First-principles data

formula & space group & system & measured & method & remark & result \\
\hline
IrCo3 & Imm2, no. 44 & under biaxial strain of -0.8% in the (001) plane & - & r2SCAN & - & DOS within ~0.2 eV of EF 0.790 states/eV per atom; avg. Fermi velocity vF 3.382 10⁵ m/s; spin polarization P close to the Fermi level -42.84 %; largest single-site spin moment (m_max) 1.839 μ_B \\
Eu2H3Cl & P-3m1 & +0.8% biaxial strain in the (0001) plane & - & PBEsol & - & εzz (z normal to the (0001) plane) -0.539 % \\
MgMnRu2 & R-3m, no. 166 & - & - & AM05 & doubtful: it includes the strain energy of another functional's geometry & ΔHf 0.2 eV per atom \\
ZnS & P63mc & -1.2% uniaxial strain along [11-20] & unstrained ZnS (phase not stated): electron mass = 0.28 m_e (300 K) & PBEsol & - & me* 0.17 m_0 \\
TaZnAl2 & I-4m2, no. 119 & - & - & HSE12s & - & volume per atom 16 A^3/atom \\
PtCoO2 & R-3m, no. 166 & uniaxial strain ε = -3% along [1-100] & - & PBEsol & - & volume per atom 10 A^3/atom \\
SrCa2Te3 & P-3m1, no. 164 & - & - & HSE06 & doubtful: it includes the strain energy of another functional's geometry & ΔHf -1.9 eV per atom \\
RhPdIn2 & P4/mmm, no. 123 & P4/mmm starting geometry (form 2) & - & vdW-DF-cx & doubtful: it includes the strain energy of another functional's geometry & ΔHf -0.5 eV per atom \\
Y2W & I4/mmm & at 8 GPa & - & r2SCAN & - & relative volume variation -11.84 % \\
LiAg2BiSe4 & I-4, no. 82 & - & - & PBEsol & - & DOS within ~0.2 eV of EF 0.393 states/eV per atom \\
chalcopyrite MgSiAs2 & I-42d & -3% biaxial strain in the (100) plane & unstrained MgSiAs2 (I-42d): band gap = 1.83 eV & HSE06 & - & theoretical minimum direct energy gap 1.632 eV; 50th-percentile optical transition energy 5.156 eV; E(ε) − E(0) 13.89 meV atom⁻¹; mean in-plane stress σ∥ (positive = tensile) -3.247 GPa \\
Cu2Ag7 & P-31m & at 6 GPa & - & r2SCAN & - & volume per atom 15 A^3/atom \\
Ti3NiTe6 & R-3, no. 148 & - & - & LDA & - & DOS within ~0.2 eV of EF 0.573 states/eV per atom \\
Cs4IrS4 & C2/m, no. 12 & - & - & PBEsol & not the ground state & net spin moment 0.3 μ_B/atom \\
MoRu6Co & Cmm2, no. 35 & uniaxial strain ε = +1.6% along [010] & - & r2SCAN & - & volume per atom 14 A^3/atom \\
TeAsI & Cm & Pm order with 50% unlike pairs & - & HSE06+D3 & - & energy difference ΔE with respect to the P21/m ordered configuration 7.458 meV atom⁻¹ \\
Ir2PtNi & P4/mmm, no. 123 & - & - & mBEEF & - & theoretical bandgap energy 0.0 eV \\
Pb2SrCaS4 & P2/m, no. 10 & - & - & evGW@r2SCAN & - & theoretical bandgap energy 2.8 eV \\
Cu4Ga3Sn3 & P3m1, no. 156 & - & - & PBEsol & - & ΔHf -0.1 eV per atom \\
BaCuPO4 & I-4 & - & - & LAK & doubtful: it includes the strain energy of another functional's geometry & ΔHf -2.4 eV per atom \\
VHfS4 & I-4 & - & - & HSE06 & - & theoretical bandgap energy 1.6 eV \\
HgMn3S2Te2 & R3m, no. 160 & - & - & PBEsol & - & ΔHf -0.1 eV per atom \\
C10H6Cl2N2S2 & P-1, no. 2 & under 4 GPa & - & GW (G0W0@r2SCAN) & - & theoretical bandgap energy 3.7 eV \\
rhombohedral elemental selenium & R-3, no. 148 & under 1.5 GPa & Se (rhombohedral (Se6 rings), R-3) at ambient pressure: band gap = 1.9 eV & rev-vdW-DF2 & doubtful: two programs disagree under rev-vdW-DF2 & theoretical bandgap energy 0.7 eV \\
Sr6IrO & P-31m & +1.6% uniaxial strain along [0001] & - & r2SCAN & - & volume per atom 41 A^3/atom \\
BaAg2GeSi & I4mm, no. 107 & - & - & PET-OMat-S (machine-learned potential) & - & elastic stiffness constant C44 41.47 GPa; Poisson's ratio (Voigt–Reuss–Hill average) 0.265; vL (polycrystal) 3.884 km/s; isotropic aggregate VS 2.196 km/s; Debye characteristic temperature from elastic data 256.3 K \\
Pb2Sn2SeTe3 & C2/m & - & - & vdW-DF3-opt1 & doubtful: it includes the strain energy of another functional's geometry & ΔHf -0.4 eV per atom \\
Li5MnPt6 & Immm, no. 71 & keeping the Mg5MnPt6 lattice & - & r2SCAN & - & net spin moment 0.4 μ_B/atom \\
Co4CuIn3 & P4/mmm, no. 123 & - & - & r2SCAN & - & DOS within ~0.2 eV of EF 0.580 states/eV per atom; spin polarization P close to the Fermi level -43.73 %; Hill-averaged shear modulus GH 55.84 GPa; Hill Young's modulus EH 145.9 GPa; elastic stiffness constant C11 163.5 GPa; elastic stiffness constant C12 113.0 GPa \\
tungsten hemiboride & I4/mcm, no. 140 & uniaxial strain ε = -1.5% along [001] & - & PBEsol & - & DOS within ~0.2 eV of EF 0.587 states/eV per atom; E(ε) − E(0) 3.569 meV atom⁻¹; uniaxial stress (tension positive) -6.304 GPa \\
Fe5Pt4Ni & P4/mmm, no. 123 & - & - & r2SCAN & - & isotropic aggregate VS 2.507 km/s; Debye characteristic temperature from elastic data 351.9 K \\
In2AlGa2P4As & Cm, no. 8 & - & - & HSE06 & - & theoretical minimum direct energy gap 1.925 eV \\